DFT results

When tetragonal scandium rhodium zinc boride (Sc2Rh5ZnB2) (space group #127) is calculated with r²SCAN, the Wulff shape elongation is 1, the Wulff shape flatness is 1.01, the fraction of the Wulff shape covered by the predominant {hkl} family is 33 %, the average surface energy of the equilibrium crystal shape is 2.18 J/m², the energy of formation of a 5 nm nanocrystal is -0.665 eV atom⁻¹ and the Wadell sphericity of the Wulff polyhedron is 0.97. We ran HSE06 on monoclinic Al7Ga2Ag2BS16 (space group #5) and found that its net magnetization is 0.00 μB per atom. When monoclinic VLiP2Se6 (space group #5) is calculated with r²SCAN+rVV10, the calculated smallest direct band-gap energy Eg,dir is 0.31 eV. When SbAs3Te6 (space group P21/m) is calculated with r²SCAN+rVV10, the lowest antisite pair formation energy is 0.08 eV. When a neutral O vacancy in Zn2FeCr3O8 (space group R-3m) is calculated with r²SCAN, the ΔM_tot per vacancy is 0.00 μ_B. We ran HSE06 on BaTi6O13 (space group P-1) and found that its calculated smallest direct band-gap energy Eg,dir is 4.42 eV, its calculated band gap with SOC is 4.38 eV, its density is 4.58 g/cc and its formation energy ΔEcp relative to the most competing phases is 10 meV per atom. We ran r²SCAN on orthorhombic barium manganese oxide (BaMn3O6) (space group #62) and found that its net magnetization is 0.00 μB per atom. We ran r²SCAN on trigonal intermetallic Mg5Zn6 (space group #156) and found that its calculated energy gap is 0.00 eV. When orthorhombic caesium lead bromide(101) (space group #62) is calculated with r²SCAN+rVV10, the VBM depth below vacuum is 6.29 eV. When CsPbBr3 (Pnma) is measured, the ionisation energy is 5.8 eV (film). We ran r²SCAN on triclinic thulium tantalum manganese carbide (Tm7Ta8MnC16) (space group #2) (non-spin-polarized) and found that its E_f is -0.59 eV atom⁻¹. When orthorhombic CdH2F4 (space group #70) is calculated with r²SCAN+rVV10, the shear modulus μ is 22 GPa and the Young's modulus E is 60 GPa. We ran GGA-PBEsol on the (110) surface of half-Heusler MgCuBi (space group F-43m) and found that its work function is 4.02 eV. When KAu4Sn6 (space group Fddd) is calculated with r²SCAN, the bulk modulus B is 63 GPa. We ran r²SCAN+rVV10 on perovskite bismuth indate (space group #33) and found that its E_f is -1.61 eV atom⁻¹. When a F interstitial defect in tetragonal intermetallic HfPd6Sn (space group #123) is calculated with r²SCAN, the binding energy for single-F insertion is 0.37 eV, the relaxation volume Ω_rel of an interstitial fluorine atom is 15.8 Å3 and the net spin moment change of the simulation cell after inserting one fluorine atom is 0.00 μ_B. When monoclinic AsSe2 (space group #5) is calculated with r²SCAN+D4, the shear modulus μ is 8 GPa and the Young's modulus E is 21 GPa.